- wurtzite magnesium selenide, (10-10) face: r²SCAN molecular H2 adsorption energy (DFT, r2SCAN) -0.12 eV
- CuNZr3 (space group Cmcm, no. 63): r²SCAN D_calc 7.04 g/cc, ΔE vs. competing phases -26 meV atom⁻¹, cohesive energy per atom 6.10 eV per atom, DOS at EF 0.66 per eV per atom
- IrO6Y3 (space group R-3, no. 148): a fit to the RPA's screening (on r2SCAN's bands) inverse screening length 1.42 Å⁻¹
- BiInTe (space group Pnma, no. 62): r²SCAN bulk elastic modulus 20 GPa
- Mg4STe3 (space group Pmm2, no. 25): r²SCAN mean atomic volume 30.6 Å³/atom
- post-perovskite magnesium metagermanate (space group Cmcm, no. 63): HSE06 theoretical Eg^dir 4.72 eV, theoretical band gap in the presence of spin-orbit coupling 4.70 eV; vs experimental value: MgGeO3 (Pbca): optical gap = 5.68 eV (polycrystal, 295 K, diffuse reflectance)
- MgZr2N (space group R-3m), dilute Pb solute: r²SCAN enthalpy of solution of Pb -0.98 eV, Pb solution enthalpy at saturation -0.31 eV, lattice volume change per dissolved lead atom -2.8 Å³
- CoF2 (space group P42/mnm), ion: F, by: vacancy, directions: 3: a search for hops corrected in HSE06 (with a learned potential, which alone relaxed some or all structures) F vacancy migration barrier for 3D diffusion (HSE06) 0.59 eV
- Ag2Br6Mo (space group R-3, no. 148): r2SCAN+rVV10 D_calc 5.41 g/cc, ΔE vs. competing phases 2 meV atom⁻¹, cohesive energy per atom 2.90 eV per atom
- SrAl2SiO3N2 (space group P212121): an estimate of Ce³⁺'s light (PBEsol ΔSCF and a learned potential's force constants) estimated Stokes shift of the Ce³⁺ emission 0.49 eV, est. emission FWHM per band (Ce³⁺ doublet, 300 K) 285 meV
- AgCuGeSe4Zn (space group I-4, no. 82): r2SCAN+rVV10 bulk elastic modulus 65 GPa
- In2Mg3Se6 (space group R3, no. 146): HSE06 theoretical Eg^dir 2.00 eV
- barium metagermanate (space group P212121, no. 19), (001) face: r²SCAN E_vac − E_CBM (semilocal DFT) 1.40 eV, E_vac − E_VBM (semilocal DFT) 5.78 eV
- HfS5SeZr (space group Pm, no. 6): the study of doping limits (r2SCAN+rVV10, against HSE06's band edges) p-type Fermi-level pinning energy above the valence-band maximum -0.38 eV
- sodium hydrogen phosphoramidate (space group P63, no. 173): r²SCAN D_calc 2.31 g/cc, ΔE vs. competing phases -19 meV atom⁻¹, cohesive energy per atom 4.29 eV per atom
- Co2Ge2La (space group I4/mmm, no. 139), (103) face: r²SCAN specific surface energy 1.14 J/m2
- Ca2O8Ti3 (space group C2/m, no. 12): r²SCAN optical dielectric constant entering the Fröhlich polaron model 4.45, zero-frequency permittivity ε(0) used in polaron modelling 44.9, average energy of the polar LO modes 76 meV
- IrOSc3 (space group Cmcm, no. 63): r2SCAN+rVV10 theoretical band gap Eg 0.00 eV
- Ba3NaO6Ta (space group R-3c, no. 167): the study of doping limits (r2SCAN, against HSE06's band edges) n-type doping limit below the conduction band minimum 0.13 eV, p-type Fermi-level pinning energy above the valence-band maximum 0.82 eV
- O14Sc4SnTi3 (space group R-3m, no. 166): r²SCAN shear modulus 105 GPa, Young's modulus E 269 GPa
- Ag16Al8B8S31Te (space group P1, no. 1): B3LYP total magnetic moment per atom 0.00 μB per atom
- SnS2 (space group Fd-3m), interstitial H: the study of a defect in DD-RSH-CAM (with r2SCAN's lattice and size correction) donor ionisation energy EC − ED calculated with DD-RSH-CAM 0.25 eV, DD-RSH-CAM acceptor ionisation energy of the defect, measured from the valence band edge 2.36 eV, deepest defect level from the nearest band edge (DD-RSH-CAM) 0.25 eV, H⁺ interstitial formation energy for EF at the top of the valence band (DD-RSH-CAM, chemical potential set by H2 gas) -0.86 eV
- ZnInAlO4 (space group Imma): r²SCAN enthalpy of formation -2.25 eV per atom
- Cu2S2SeSn (space group Cmc21, no. 36): the study of doping limits (r2SCAN, against HSE06's band edges) n-type doping limit below the conduction band minimum -0.206 eV, p-type Fermi-level pinning energy above the valence-band maximum -0.45 eV
- AlHf3N (space group Cmcm, no. 63), (010) face: r2SCAN+rVV10 work function Φ 4.81 eV
- Cs3CdTe3 (space group P-1): HSE06 theoretical Eg^dir 1.98 eV
- As3Ba3In (space group Pnma, no. 62), (102) face: r²SCAN (remark: perhaps lowered by a distortion) specific surface energy 0.48 J/m2
- Ag3HfTe4 (space group P-43m, no. 215), (111) face: r²SCAN specific surface energy 0.40 J/m2
- YOs2Si2 (space group I4/mmm): r²SCAN bulk elastic modulus 176 GPa
- Mg15NbO48Si16 (space group Cm, no. 8), (111) face: r²SCAN (remark: may be polar) specific surface energy 0.95 J/m2
- Ba2O9V3 (space group P21, no. 4), (001) face, on: anion, u: V 3: r2SCAN+U with 3 eV on V anion-site hydrogen adsorption energy ΔE_ads -1.22 eV
- Ge2HfNi3 (space group C2/m, no. 12): r²SCAN average energy of a set of vacancies 1.04 eV